Computed values

tetragonal tungstic oxide (WO3) (P4/nmm), +3% uniaxial strain along [110], other dimensions held
functional: PET-MAD-S 1.6 (machine-learned potential)
lowest optical phonon at the zone centre (negative if imaginary): -285.4 cm⁻¹

SnO2 (I-42d)
functional: PBE
volume: 23.0 Å³/atom
lab value: SnO2 (P42/mnm): volume = 11.92 Å³/atom (diffraction)

hexagonal NiPtCo6 (P-6m2)
functional: PBEsol
net moment: 1.36 μB/atom

graphite (carbon) (P6_3/mmc), -1% biaxial strain in the (0001) plane
functional: LDA
energy relative to the unstrained cell: 7.611 meV/atom
mean in-plane stress, positive in tension: -13.84 GPa

rhombohedral CuTi (R-3m)
functional: SCAN
density of states within about 0.2 eV of the Fermi level: 1.197 states/eV per atom
mean Fermi velocity: 3.404 10⁵ m/s

cubic perovskite yttrium monoaluminate, at 5 GPa
functional: PBEsol
calculated band gap: 2.83 eV

GeBi2Te4 (R3m), +3% biaxial strain in the (0001) plane
functional: HSEsol
remark: doubtful: the step to a band edge, which was taken from another method's bands, may not hold here
calculated smallest direct gap: 0.209 eV
lab value: unstrained GeBi2Te4 (trigonal, R-3m): band gap = 0.19 eV

Ta6Mo (C2/m), +3% uniaxial strain along [010], other dimensions held
functional: PBEsol
density of states within about 0.2 eV of the Fermi level: 1.137 states/eV per atom
energy relative to the unstrained cell: 14.27 meV/atom
uniaxial stress, positive in tension: 8.551 GPa

rhombohedral lithium bismuthate (LiBiO3) (R-3c), at 2 GPa
functional: SevenNet-0 (machine-learned potential)
volume: 12.4 Å³/atom

orthorhombic HfZrSr2O6 (Pmm2)
functional: MACE-MPA-0 (machine-learned potential)
bulk modulus: 142 GPa

cubic Ni6RhLa4Sb6 (Im-3m)
functional: PBE
largest spin moment on one atom: 0.000 μB

VTaTe4 (P2/m)
functional: PET-OMat-S (machine-learned potential)
remark: doubtful: it relaxed to a cell whose proportions differ from the given one's by over 8%
energy of formation: -0.34 eV/atom

orthorhombic Ti2Cr2AgCuS8 (Imm2)
functional: r2SCAN
largest spin moment on one atom: 2.999 μB

rock-salt ZrN (Fm-3m)
functional: r2SCAN
elastic constant C33: 556.6 GPa
elastic constant C44: 124.1 GPa
Poisson's ratio (Hill average): 0.249
longitudinal speed of sound in a polycrystal: 8.094 km/s
transverse speed of sound in a polycrystal: 4.678 km/s
elastic Debye temperature: 674.2 K
lab value: C44 = 138 GPa (rock salt), Poisson's ratio = 0.25, Debye temperature = 515 K (B1, calorimetric, computed per mole of metal atoms, not per mole of all atoms, low-temperature specific heat)

trigonal RuCr2PdP4 (P-3m1), +1.2% biaxial strain in the (0001) plane
functional: MACE-MPA-0 (machine-learned potential)
energy relative to the unstrained cell: 2.599 meV/atom
mean in-plane stress, positive in tension: 2.619 GPa

orthorhombic TiTa2ZrSi4 (Pmmm), at 6 GPa
functional: r2SCAN
density of states within about 0.2 eV of the Fermi level: 0.412 states/eV per atom

monoclinic TiHfGe2 (P2_1/m)
functional: r2SCAN+SOC
calculated band gap: 0.00 eV

rhombohedral AlTa3ZrC5 (R3m), -2.25% uniaxial strain along [0001]
functional: PBEsol
density of states within about 0.2 eV of the Fermi level: 0.226 states/eV per atom

cubic BaZrO3 (Pm-3m), -1.2% biaxial strain in the (110) plane
functional: PBE
calculated band gap: 3.13 eV
lab value: unstrained BaZrO3 (Pm-3m): band gap = 5.1 eV (powder, UV-vis diffuse reflectance)

hexagonal Al3Zr2C4 (P6_3/mmc)
functional: PBE
lattice constant a: 3.358 Å
lattice constant c: 22.29 Å
density: 4.752 g/cm³
mean distance to the nearest neighbour: 2.117 Å
shortest distance from Zr to its first shell of neighbours: 2.337 Å
longest distance from Zr to its first shell of neighbours: 2.486 Å
lab value: Al3Zr2C4 (P63/mmc): a = 3.34 Å (film, in-plane X-ray diffraction); Al3Zr2C4 (P63mc): density = 4.73 g/cm³ (ceramic)

Nb2MoN3 (P-6m2), -1.5% uniaxial strain along [1-100]
functional: PBE
density of states within about 0.4 eV of the Fermi level: 0.365 states/eV per atom

orthorhombic InAlSb2 (Ima2)
functional: PBE+D3
calculated band gap: 0.42 eV

Li2TaNbS6 (R3)
functional: GW (G0W0@PBEsol)
calculated smallest direct gap: 1.566 eV

monoclinic NbTaK6O16 (C2)
functional: PBE
remark: doubtful
hole mass (harmonic mean over directions): 4.243 m_e